## B2Rh6SnY in Fm-3m
r²SCAN results
bulk modulus: 206 GPa

## Li2MnSiO4 in Cm
r2SCAN+U results
E_form: -2.60 eV atom⁻¹

## rhombohedral chromic sulfide in R-3
r²SCAN results
average volume per atom: 17.2 Å³/atom

## Sb2O3 (antimony sesquioxide) in I213
GGA-PBE results
average volume per atom: 41.5 Å³/atom
observed: Sb2O3 (Fd-3m): volume = 17.10 Å³/atom (diffraction)

## Be3Nb in R-3m
GGA-PBE results
net magnetic moment μ: 0.00 Bohr magnetons per atom

## Ca2Na2O3 in I41md
GGA-PBE results
E_form: -2.09 eV atom⁻¹

## BiN3O in P4/nmm
r2SCANh results
calculated Eg: 2.94 eV

## spinel cadmium dichromium tetraoxide in Fd-3m
r2SCAN+U results
calculated Eg^dir: 2.61 eV

## KMgAs in P4/nmm
HSE results
calculated Eg^dir: 1.99 eV

## LaNbO6Sr2 in Pc
r²SCAN results
net magnetic moment μ: 0.00 Bohr magnetons per atom

## BI3Mg3O3 in P21
GGA-PBE results
D_calc: 2.88 g cm⁻³
decomposition energy (negative if stable): 25 meV atom⁻¹
atomization energy per atom: 4.31 eV atom⁻¹

## Ca2GeSiN4 in I-4, gap: G0W0, wavelength: 589, thickness: 500
r2SCAN with independent particles and G0W0's gap results
polarization anisotropy of the absorption onset: 0.34 eV
α at λ = 589 nm: 0.00 per μm
high-frequency dielectric constant ε∞ in the independent-particle approximation: 4.51
νd: 33.7

## Ca2Cu3O6 in C2/m
GGA-PBEsol results
net magnetic moment μ: 0.00 Bohr magnetons per atom

## PRhTi in Pnma
r²SCAN results
E_form: -1.25 eV atom⁻¹

## Cl4MgMn in P21212
r2SCAN+U results
D_calc: 2.75 g cm⁻³
decomposition energy (negative if stable): 21 meV atom⁻¹

## C4FeGd2Mn in P-4m2
r²SCAN results
average volume per atom: 12.2 Å³/atom

## O8Se2Zr5 in I-4m2
r²SCAN results
net magnetic moment μ: 0.00 Bohr magnetons per atom

## IrSiY in P213
GGA-PBE results
D_calc: 8.45 g cm⁻³
decomposition energy (negative if stable): 85 meV atom⁻¹
atomization energy per atom: 6.34 eV atom⁻¹
DOS at the Fermi level: 0.26 per eV per atom

## Ho3Pd4Si4 in Immm
GGA-PBE results
remark: 4f moments left out
net magnetic moment μ: 0.00 Bohr magnetons per atom

## Ag2GeTe4Tl2 in Fmm2
r2SCAN+rVV10 results
average volume per atom: 29.6 Å³/atom

## ordered Hf0.5Zr0.5Cl4 in P2
r2SCAN+rVV10 results
D_calc: 3.40 g cm⁻³
decomposition energy (negative if stable): 0 meV atom⁻¹
atomization energy per atom: 4.48 eV atom⁻¹

## Fe3GeN in I4/mcm
r²SCAN results
degree of spin polarisation of a current flowing in the best direction: 0.0 %
maximal altermagnetic spin-splitting energy: 0.00 eV
average altermagnetic spin splitting: 0.000 eV
stabilization energy of the best altermagnetic state over the best non-altermagnetic state: -51.9 meV per magnetic atom

## Be6O3(BO3)2 in C2/c
r²SCAN results
D_calc: 2.83 g cm⁻³
decomposition energy (negative if stable): 97 meV atom⁻¹
atomization energy per atom: 6.34 eV atom⁻¹

## CoO2 (cobalt(IV) oxide) in I41/amd
r²SCAN results
D_calc: 5.30 g cm⁻³
decomposition energy (negative if stable): 170 meV atom⁻¹
atomization energy per atom: 4.42 eV atom⁻¹
DOS at the Fermi level: 0.31 per eV per atom